Calculated properties

CHGNet 0.3.0 (machine-learned potential) run on Na2NiO2 in P-3m1 (remark: doubtful: it relaxed to a cell whose proportions differ from the given one's by over 8%) finished: V/N = 18.1 Å³ per atom [expt.: Na2NiO2 (Cmc21): volume = 11.84 Å³/atom (diffraction)]
TPSS run on Ba2GaSbO6 in Fm-3m finished: V/N = 13.2 Å³ per atom
AM05 run on MgZn3Se2Te2 in Pm finished: V/N = 27.1 Å³ per atom
DFT (PBEsol) run on Al2Ru in Pmmm finished: V/N = 13.8 Å³ per atom
DFT (r2SCAN) run on CsCoS2 in Immm finished: V/N = 29.4 Å³ per atom
DFT (r2SCAN) run on YTi2InC in P4/mmm finished: V/N = 17.9 Å³ per atom
PET-OMat-S (machine-learned potential) run on RbScTe2 in R-3m, ε_[1-100] = -1%, uniaxial finished: V/N = 34.6 Å³ per atom
TM run on BeCd3Se2Te2 in C2 finished: V/N = 27.7 Å³ per atom
PET-OMat-S (machine-learned potential) run on Cd2Si2AsSb3 in C2 finished: V/N = 29.6 Å³ per atom
rigid-ion Morse (force field) run on Sc4TiO8 in C2/m, under biaxial strain of -1.5% in the (010) plane (remark: doubtful: it relaxed to a cell whose proportions differ from the given one's by over 8%) finished: V/N = 13.0 Å³ per atom
optB88-vdW run on BaPtInSn2 in Imm2 finished: V/N = 28.7 Å³ per atom
DFT (PBEsol) run on HfRh3 in R-3m finished: V/N = 14.8 Å³ per atom [expt.: HfRh3 (Pm-3m): volume = 14.96 Å³/atom (diffraction)]
PET-OMAD-S (machine-learned potential) run on AgSn2 in Fm-3m finished: V/N = 24.8 Å³ per atom
AM05 run on ScHfRuCu in F-43m finished: V/N = 16.3 Å³ per atom
DFT (r2SCAN) run on Al3B2P3N2 in R3m finished: V/N = 13.4 Å³ per atom
vdW-DF2 run on Hf3N4 (trihafnium tetranitride) in C2/m, under biaxial strain of -0.75% in the (001) plane finished: V/N = 13.7 Å³ per atom [expt.: unstrained Hf3N4 (I-43d): volume = 10.75 Å³/atom (diffraction)]
hybrid DFT (HSE06) run on TiB (titanium monoboride) in P21/m finished: V/N = 10.4 Å³ per atom [expt.: TiB (Pnma): volume = 10.67 Å³/atom (diffraction)]
DFT (r2SCAN) run on Mo2TaNbC4 in Pmmm finished: V/N = 10.8 Å³ per atom
hybrid DFT (HSE06) run on CaSi2 (calcium disilicide) in P4332 finished: V/N = 21.5 Å³ per atom [expt.: CaSi2 (P-3m1): volume = 22.25 Å³/atom (diffraction)]
DFT (r2SCAN) run on Ge3As4 in P-43m finished: V/N = 23.3 Å³ per atom
DFT (r2SCAN) run on In2Al3As3P2 in R3m, under biaxial strain of -1% in the (0001) plane finished: V/N = 23.6 Å³ per atom
DFT (r2SCAN) run on CaGa2S3Se in P1 finished: V/N = 24.3 Å³ per atom
PBEsol+D3(BJ) run on rock-salt potassium fluoride, under biaxial strain of +0.8% in the (111) plane finished: V/N = 18.0 Å³ per atom [expt.: unstrained KF (Fm-3m): volume = 19.11 Å³/atom (diffraction)]
SCAN+rVV10 run on LiTlS in P3m1 finished: V/N = 23.1 Å³ per atom
MS2 run on FeCoAl2 in Fm-3m, at 5 GPa finished: V/N = 11.2 Å³ per atom
PET-MAD-S 1.6 (machine-learned potential) run on LiCu3 in Pmm2 finished: V/N = 11.6 Å³ per atom
hybrid DFT (HSE06) run on WMoC in P-3m1 finished: V/N = 12.3 Å³ per atom
PET-MAD-S 1.6 (machine-learned potential) run on BaSnF6 (barium hexafluorostannate) in Fm-3m, under biaxial strain of +0.8% in the (001) plane finished: V/N = 24.3 Å³ per atom
DFT (PBEsol) run on YCu2Al3 in P6/mmm finished: V/N = 16.2 Å³ per atom
rev-vdW-DF2 run on 2H-molybdenum(IV) telluride, ε_[1-100] = +2.25%, uniaxial finished: V/N = 26.0 Å³ per atom [expt.: unstrained MoTe2 (P63/mmc): volume = 24.96 Å³/atom (diffraction)]
DFT (r2SCAN) run on ZrSnO4 in I-4m2 finished: V/N = 14.1 Å³ per atom
PET-OMat-S (machine-learned potential) run on Hf2PdSb3 in P-4m2 finished: V/N = 22.3 Å³ per atom